With revPBE+D3, we obtain for chalcopyrite MgSiAs2 (I-42d) (remark: without LO-TO splitting) a top optical phonon of 403 cm-1.

Calculations on cubic TiN (No. 225) (on the lattice of InN) with DFT (r2SCAN) (remark: without LO-TO splitting) yield a top optical phonon of 197 cm-1.

With PET-OMAD-S (machine-learned potential), we obtain for hexagonal CdS (remark: without LO-TO splitting) a top optical phonon of 294 cm-1. In experiments on CdS (F-43m), the highest zone-centre phonon is 246 cm⁻¹ (film, 4.1 nm, 100 K, in situ resonant Raman).

With DFT-PBEsol, we obtain for a sheet of WO₂ (remark: without LO-TO splitting) a top optical phonon of 715 cm-1.

With PET-OMat-S (machine-learned potential), we obtain for a sheet of InTe (remark: without LO-TO splitting) a top optical phonon of 193 cm-1.

Calculations on orthorhombic NiAgCuIn (No. 47) with vdW-DF-cx (remark: without LO-TO splitting) yield a top optical phonon of 228 cm-1.

Calculations on rhombohedral SnCdSeTe (No. 160) with rVV10 (remark: without LO-TO splitting) yield a top optical phonon of 125 cm-1.

Calculations on tetragonal V₂MnRu (No. 123) with SevenNet-l3i5 (machine-learned potential) (remark: without LO-TO splitting) yield a top optical phonon of 308 cm-1.

With DFT-PBEsol, we obtain for cubic Mg₃PH₃ (No. 221) (remark: without LO-TO splitting) a top optical phonon of 620 cm-1.

Calculations on rhombohedral Al₂PAs (No. 160) with DFT (LDA) (remark: without LO-TO splitting) yield a top optical phonon of 423 cm-1.

With PET-MAD-S 1.6+D3(BJ) (machine-learned potential), we obtain for rhombohedral Sb₂Se₃ (No. 166) (remark: without LO-TO splitting) a top optical phonon of 211 cm-1. In experiments on Sb2Se3 (Pnma), the highest zone-centre phonon is 213 cm⁻¹ (at 300 K, by Raman spectroscopy, on a single crystal).

Calculations on a sheet of Sn₂GeSe₆ (+1.5% biaxial strain in its plane) with DFT-PBE (remark: without LO-TO splitting) yield a top optical phonon of 258 cm-1.

Calculations on monoclinic Cu₃PS₄ (No. 6) with PET-OMAD-S (machine-learned potential) (remark: without LO-TO splitting) yield a top optical phonon of 449 cm-1. Experimentally, Cu3PS4 (Pmn21) has a highest zone-centre phonon of 539 cm⁻¹ (298 K, A' mode, IR and Raman).

With PET-OMat-S (machine-learned potential), we obtain for orthorhombic TaNbAs₂ (No. 44) (-0.5% biaxial strain in the (001) plane) (remark: without LO-TO splitting) a top optical phonon of 274 cm-1.

Calculations on alpha-CoSO₄ (at 1.5 GPa) with DFT-PBE (remark: without LO-TO splitting) yield a top optical phonon of 1145 cm-1.

Calculations on monoclinic SiGe (No. 8) with DFT-PBEsol (remark: without LO-TO splitting) yield a top optical phonon of 476 cm-1. As measured, Si0.5Ge0.5 (diamond-type random alloy, Fd-3m) has a highest zone-centre phonon of 490 cm⁻¹ (film, 300 K, Raman scattering).

Calculations on tetragonal NaSnSb (No. 129) with DFT-PBEsol (remark: without LO-TO splitting) yield a top optical phonon of 164 cm-1.

With rVV10, we obtain for alpha-GeSe (+2% biaxial strain in the (100) plane, other dimensions held) (remark: without LO-TO splitting) a top optical phonon of 211 cm-1. As measured, unstrained GeSe (gamma, hexagonal layered, P63mc) has a highest zone-centre phonon of 269 cm⁻¹ (Raman spectroscopy).

With DFT-PBEsol, we obtain for rock-salt ScBi (Fm-3m) (remark: without LO-TO splitting) a top optical phonon of 196 cm-1.

With PBE+SOC, we obtain for rutile SnO₂ (No. 136) (+1.5% shear strain between [100] and [001]) (remark: without LO-TO splitting) a top optical phonon of 707 cm-1. Experimentally, unstrained SnO2 (P42/mnm) has a highest zone-centre phonon of 781 cm⁻¹ (Raman).

With PET-MAD-S 1.6+D3(BJ) (machine-learned potential), we obtain for rhombohedral AgBiF₄ (No. 166) (remark: without LO-TO splitting) a top optical phonon of 424 cm-1.

Calculations on orthorhombic YTaO₄ (No. 65) (on the lattice of ScTaO4) with DFT-PBE (remark: without LO-TO splitting) yield a top optical phonon of 898 cm-1. Experimentally, unstrained YTaO4 (C2/c) has a highest zone-centre phonon of 825 cm⁻¹ (powder, Raman at room temperature).

Calculations on monoclinic GaAl₃Sb₂As₂ (No. 6) (-1% uniaxial strain along [010]) with DFT-PBEsol (remark: without LO-TO splitting) yield a top optical phonon of 347 cm-1.

Calculations on orthorhombic Fe₂PdNiB₂ (No. 42) with PET-OMat-S (machine-learned potential) (remark: without LO-TO splitting) yield a top optical phonon of 483 cm-1.

With DFT-PBEsol, we obtain for rock-salt VH (Fm-3m) (remark: without LO-TO splitting) a top optical phonon of 1047 cm-1.

With DFT-PBE, we obtain for Ti₂AlC MAX phase (at 3 GPa) (remark: without LO-TO splitting) a top optical phonon of 654 cm-1.

Calculations on CdHgS2 (P-4m2) with Stillinger-Weber (force field) (remark: without LO-TO splitting) yield a top optical phonon of 368 cm-1.

With PET-OMat-S (machine-learned potential), we obtain for FePt2Ni (P4/mmm) (remark: without LO-TO splitting) a top optical phonon of 244 cm-1.

With EAM (force field), we obtain for Cu2Co3Pt (Cmmm) (remark: doubtful: it relaxed to a cell whose proportions differ from the given one's by over 8%; without LO-TO splitting) a top optical phonon of 292 cm-1.

With PET-OMAD-S+D3(BJ) (machine-learned potential), we obtain for TeSe5 (C2) (remark: doubtful: it relaxed to a cell whose proportions differ from the given one's by over 8%; without LO-TO splitting) a top optical phonon of 209 cm-1.

Calculations on rhombohedral SrAl₂ZrO₆ (No. 155) with SevenNet-l3i5 (machine-learned potential) (remark: without LO-TO splitting) yield a top optical phonon of 752 cm-1.

Calculations on wurtzite SiC (+2.4% biaxial strain in the (10-10) plane) with MS2 (remark: without LO-TO splitting) yield a top optical phonon of 802 cm-1. In the lab, unstrained SiC (3-layer polytype, F-43m) shows a highest zone-centre phonon of 795 cm⁻¹ (Raman).